First-principles data

r2SCAN meta-GGA run on Be in Pnma finished: compression modulus = 121 GPa; vs expt.: Be (P63/mmc): bulk modulus 120.4 GPa (300 K)
r2SCAN meta-GGA run on KZr2Ga2Te2 in I4/mmm finished: compression modulus = 55 GPa
r2SCAN meta-GGA run on Ti2CSe in P63/mmc, hexagonal finished: compression modulus = 172 GPa
r2SCAN meta-GGA run on Ba2Ce2Mg2N5 in P-3m1 finished: compression modulus = 104 GPa
r2SCAN meta-GGA run on Ba(OH)2·H2O in Pmc21, orthorhombic finished: compression modulus = 41 GPa
r2SCAN meta-GGA run on KZnGaAs2 in P3m1, trigonal finished: compression modulus = 42 GPa
r2SCAN+U run on CeMgF6 in P21/c, monoclinic finished: compression modulus = 8 GPa
r2SCAN meta-GGA run on Li3Lu3C2Cl4 in P-3m1 finished: compression modulus = 63 GPa
r2SCAN+rVV10 run on CdV2O6 in Cmce, orthorhombic finished: compression modulus = 42 GPa
r2SCAN meta-GGA run on CrNi3B4 in Pmm2 finished: compression modulus = 287 GPa
r2SCAN meta-GGA run on LiGaH4 in Cc, no spin finished: compression modulus = 5 GPa
GGA-PBE run on HoS2 in P21/c finished: compression modulus = 83 GPa
r2SCAN meta-GGA run on ScMgCuHg in F-43m finished: compression modulus = 83 GPa
r2SCAN meta-GGA run on Sc3OsAl5 in P-62m, hexagonal finished: compression modulus = 100 GPa
r2SCAN meta-GGA run on CaPd2Zn3 in P6/mmm finished: compression modulus = 97 GPa
r2SCAN+rVV10 run on Rb5Nb4VO15 in Pm, monoclinic finished: compression modulus = 57 GPa
r2SCAN+rVV10 run on scheelite-type SrMoO4 in I41/a finished: compression modulus = 78 GPa; vs expt.: bulk modulus 71 GPa (scheelite, powder, 300 K, high-pressure x-ray diffraction)
r2SCAN meta-GGA run on ThNH in F-43m, cubic finished: compression modulus = 153 GPa
r2SCAN meta-GGA run on 1T-LiTiS2 finished: compression modulus = 61 GPa
r2SCAN meta-GGA run on KLiZnO2 in C2/m finished: compression modulus = 68 GPa
r2SCAN+rVV10 run on LiBe2(BO3)Cl2 in C2, monoclinic finished: compression modulus = 50 GPa
r2SCAN meta-GGA run on Ta5Ge3 in I4/mcm, tetragonal finished: compression modulus = 215 GPa
GGA-PBE run on VFeP in Pnma, orthorhombic finished: compression modulus = 246 GPa
r2SCAN+rVV10 run on Cd2HfF8 in I-42m, tetragonal finished: compression modulus = 115 GPa